Simulation summary

[DFT-r2SCAN] MgSc₄Al₅ (P4/mmm), +3% biaxial strain in the (001) plane: V/N = 19.2 Å^3/atom
[vdW-DF2] PdNiInSn (P4mm), -2.4% uniaxial strain along [001]: V/N = 21.1 Å^3/atom
[optB88-vdW] stannite Cu₂ZnSiTe₄: V/N = 28.1 Å^3/atom
[MACE-MPA-0 (machine-learned potential)] CuSiP2 (Ima2): V/N = 18.0 Å^3/atom
[DFT-PBEsol] Co₂Pt₃Ni₂ (I4mm): V/N = 12.6 Å^3/atom
[HISS] TaCo (Pnma): V/N = 13.9 Å^3/atom
[CHGNet 0.3.0 (machine-learned potential)] Sr2NiTaO6 (Fm-3m): V/N = 12.8 Å^3/atom
[OFR2] VS2 (P42/mnm): V/N = 17.0 Å^3/atom
[PET-OMat-S (machine-learned potential)] Sn₈S₃Se₄Te (P4/mmm): V/N = 27.4 Å^3/atom
[rev-vdW-DF2] C₄H₅BrAtN₃ (P1̄): V/N = 14.5 Å^3/atom
[DFT-r2SCAN] In4Ga3AlAs8 (P-4m2), +1.5% uniaxial strain along [110]: V/N = 25.6 Å^3/atom
[GFN1-xTB (tight binding)] WMoSSe₃ (Pm), +1.6% uniaxial strain along [010] (remark: doubtful: it relaxed to a cell whose proportions differ from the given one's by over 8%): V/N = 19.0 Å^3/atom
[DFT-r2SCAN] MgZr₇ (Immm): V/N = 23.3 Å^3/atom
[DFT-r2SCAN] ZrRh₄Ga₃ (R3̄m): V/N = 14.6 Å^3/atom
[PET-OMat-S (machine-learned potential)] NiInSn (F4̄3m): V/N = 20.2 Å^3/atom
[HSEsol] ScRh₄In₃ (R3̄m): V/N = 15.9 Å^3/atom
[SOGGA] Co2WSi3 (P-4m2), +1.6% biaxial strain in the (001) plane: V/N = 13.5 Å^3/atom
[DFT-PBEsol] Mn₂RuC₆N₆ (P3̄1m): V/N = 13.6 Å^3/atom
[DFT-r2SCAN] Ta₆VFe (Cmmm): V/N = 16.6 Å^3/atom
[DFT-r2SCAN] SrMgAg₂Au₃ (C2): V/N = 20.3 Å^3/atom
[rev-vdW-DF2] YHBrI (P3̄m1): V/N = 24.1 Å^3/atom
[DFT-HSE06] Ba₂ZnO₃ (Immm): V/N = 17.5 Å^3/atom; vs experiment: Ba2ZnO3 (C2/c): volume 17.36 Å³/atom (diffraction)
[DFT-PBEsol] Cd2ZnS2Se (I4mm): V/N = 19.5 Å^3/atom
[DFT-PBEsol] Hf₃ZrO₈ (P4̄m2): V/N = 10.9 Å^3/atom